Sr₄Ir₆O₁₉ (strontium iridium oxide) (#197), (111) face; r²SCAN; E_surf 1.24 J/m2
Sb₂Se₂S (#62); HSE06; computed band gap 1.39 eV [experiment: Sb2Se2S (alloy, Pnma): band gap 1.25 eV (nanostructure, optical absorption)]
zircon-type NdCrO₄; HSE06 (remark: 4f levels left out); computed minimum direct energy gap 1.91 eV
ZnBeGe₂N₄ (#7); a search for surface states (r²SCAN) (remark: may differ on a face or cut of like energy); computed combined extension of occupied and unoccupied surface states into the gap 0.44 eV; computed intrusion of filled surface bands into the bulk gap 0.11 eV; computed intrusion of empty surface bands into the bulk gap 0.33 eV
HfNi₂Si₂ (hafnium nickel silicide) (#139), (116) face, non-spin-polarized; r²SCAN; E_surf 2.02 J/m2
LuGaO3 (P63cm), (10-10) surface; r²SCAN; E_surf 1.25 J/m2
Sillén-type BaBiO2Br (Cmcm); r²SCAN+rVV10; G 23 GPa; Young's modulus 58 GPa
AgPtAsS₂ (#36); HSE06; computed minimum direct energy gap 1.12 eV; computed band gap including spin-orbit coupling 0.69 eV
Ba₄In₂Te₂Se₅ (#127), Zn_In center; the study of a defect (r²SCAN+rVV10, against HSE06's band edges, with one trapped carrier's self-interaction removed); ΔE_f of the defect at midgap under optimal growth conditions for its formation -0.09 eV
rock-salt YN; HSE06; computed minimum direct energy gap 1.54 eV; computed band gap including spin-orbit coupling 1.06 eV [experiment: smallest direct gap 1.45 eV (powder, optical absorption edge), band gap 1.5 eV]
α-Ga₄GeO₈, Cr_Ge center; the study of a defect (r²SCAN, against HSE06's band edges); ΔE_f of the defect at midgap under optimal growth conditions for its formation 0.27 eV
spinel MgSc₂Te₄; r²SCAN; density 4.67 g/cm3; energy above the convex hull of competing phases 4 meV/atom; cohesive energy per atom 4.02 eV/atom